Calculations on ScNbO4 (space group Cmmm) with SevenNet-0 (machine-learned potential) yield a cell volume per atom of 12.3 Å³ per atom.

With MACE-MPA-0 (machine-learned potential), we obtain for FeCoPdNi (space group Pmmm, orthorhombic) a cell volume per atom of 12.5 Å³ per atom.

Calculations on ordered Ge0.75Si1.25C (space group Pm, monoclinic) with MACE-MPA-0 (machine-learned potential) (remark: doubtful: it relaxed to a cell whose proportions differ from the given one's by over 8%) yield a cell volume per atom of 13.8 Å³ per atom.

With PBE, we obtain for CaZrSb2Si2 (space group Imm2, orthorhombic) a cell volume per atom of 24.2 Å³ per atom.

With PBE, we obtain for WC-type MoN (space group P-6m2, hexagonal) (-3% (0001) biaxial strain) a cell volume per atom of 9.9 Å³ per atom. Experimentally, unstrained MoN (P63mc) has a volume of 10.01 Å³/atom (diffraction).

Calculations on Hf2NSe (space group Pmm2, orthorhombic) with MACE-MPA-0 (machine-learned potential) yield a cell volume per atom of 15.8 Å³ per atom.

Calculations on ZrS2 (space group P-3m1, trigonal) with rev-vdW-DF2 yield a cell volume per atom of 22.5 Å³ per atom.

Calculations on Bi4Sn (space group I4/mmm) with MACE-MPA-0 (machine-learned potential) yield a cell volume per atom of 31.2 Å³ per atom.